Computed values

[optB88-vdW] CaCuRuSi2 (I-4m2), -1.5% (001) biaxial strain, out-of-plane dimension fixed: computed bandgap = 0.00 eV
[DD-r2SCANH] Ca2F2Te (P-3m1), (11-20) in-plane biaxial strain of -1.5%: computed bandgap = 3.30 eV
[DFT-PBEsol] ordered ScSe0.2Te0.8 (R-3m): computed bandgap = 0.00 eV
[DFT-PBEsol] β-beryllium oxide: computed bandgap = 7.10 eV [observed: BeO (P63mc): band gap 10.6 eV]
[GW (G0W0@r2SCAN)] Al4As4SZn (R3m), -3.6% (0001) biaxial strain, out-of-plane dimension fixed: computed bandgap = 1.87 eV
[hybrid DFT (HSE06)] GaNi3 (I4/mmm), uniaxially strained by -0.75% along [110]: computed bandgap = 0.00 eV [observed: unstrained GaNi3 (Cu3Au type, Pm-3m): band gap 0 eV (a metal, no gap)]
[hybrid DFT (HSE06)] terbium monotelluride (Fm-3m): computed bandgap = 0.00 eV
[vdW-DF2] MnFeCo2Ni (Fmm2), +2.4% biaxial strain in the (001) plane: computed bandgap = 0.00 eV
[HSEsol] IrMn8 (I4/mmm) (remark: not the ground state; doubtful): computed bandgap = 0.00 eV
[WC] Cr2IrRhZr4 (P4/mmm), using the Nb4Cr2IrRh cell parameters: computed bandgap = 0.00 eV
[sX-LDA] tellurium (R-3), under 0.5 GPa: computed bandgap = 0.93 eV [observed: Te (P3121) at ambient pressure: band gap 0.33 eV]
[DFT (r2SCAN)] Ga4N7Y3 (R3m): computed bandgap = 1.05 eV
[DFT-PBEsol] Ag2O2Pd (Immm), (010) in-plane biaxial strain of -1%: computed bandgap = 0.00 eV
[hybrid DFT (HSE06)] CsLaCdSe3 (Cmcm): computed bandgap = 3.09 eV
[M06-SX] Fr2H4Ni (I4/mmm): computed bandgap = 2.84 eV
[DFT (r2SCAN)] pilsenite (Bi4Te3) (R-3m): computed bandgap = 0.00 eV
[DFT (r2SCAN)] Pb2SiS4 (Ama2): computed bandgap = 2.12 eV
[HISS] ClCoO3Sr2 (P4/nmm), (100)-layered antiferromagnetic order: computed bandgap = 0.00 eV
[optB86b-vdW] Mg2BeZn2Te5 (I-4m2): computed bandgap = 1.80 eV
[HSE06+D3] C4H12Al2B12Cl12 (P2_1/c), under 1 GPa: computed bandgap = 4.46 eV
[DFT-PBEsol] AlGa2In3P6 (Pm): computed bandgap = 1.11 eV
[hybrid DFT (HSE06)] Ga6InN4Sb3 (Cm): computed bandgap = 0.00 eV
[DFT-PBEsol] 4H-silicon carbide: computed bandgap = 2.12 eV [observed: band gap 3.26 eV (4H polytype)]
[hybrid DFT (HSE06)] Bi2N2OSTh4 (C222), (100) in-plane biaxial strain of +1.5%: computed bandgap = 0.57 eV